| Crystal | Symmetry | Functional | Result | measured |
|---|---|---|---|---|
| CePO₄ | P2₁/c | PBE+D3 | effective isotropic shear modulus μ 51.9 GPa; polycrystalline Young's modulus E 135 GPa; isotropic Poisson ratio ν 0.299; C11 240 GPa; C12 69.9 GPa; C13 68.8 GPa | shear modulus 58 GPa (polycrystal), Young's modulus 150 GPa (polycrystal) |
| LaAgSb₂ | P4/nmm | PBE0 | E_form -0.9 eV atom⁻¹ | - |
| cubic BaSnO3 | Pm-3m | MS2 | a-axis length 4.146 Å | a = 4.108 Å (cubic perovskite) |
| CsErZnTe3 | Cmcm | DFT-PBE | volume 37 Å³ per atom | volume 35.01 Å³/atom (153 K, diffraction) |
| InSb-I | - | LAK | E_form -0.3 eV atom⁻¹ | formation enthalpy -30.5 kJ/mol (298.15 K) |
| Fe2Mo3O8 | P63mc | r2SCANh | spin magnetic moment μS on the iron atom 3.46 μ_B; spin magnetic moment μS on the molybdenum atom 0.00 μ_B | ordered moment 4.6 μB (for Fe, 4.2 K, neutron powder diffraction) |
| hcp Hf | P63/mmc | r2SCAN+rVV10 | energy required to separate the solid into free neutral atoms 6.69 eV atom⁻¹ | cohesive energy 619 kJ/mol (0 K) |
| double perovskite Ca₂AlNbO₆ | - | r2SCAN+D3 | volume 11 Å³ per atom | - |
| Ti2Ga | P63/mmc | HSE06+D3 | magnetic moment 0.3 μB/atom | - |
| NaSi3BO8 | P-1 | vdW-DF3-opt2 | effective isotropic shear modulus μ 47.6 GPa; polycrystalline Young's modulus E 118 GPa; isotropic Poisson ratio ν 0.237; C11 214 GPa; C12 13.4 GPa; C13 49.9 GPa | - |
| CdI2-type TiCl₂ | P3̄m1 | RPBE | volume 28 Å³ per atom | - |
| CdO | Fm-3m | vdW-DF3-opt2 | E_form -1.2 eV atom⁻¹ | formation enthalpy -258.2 kJ/mol (monteponite) |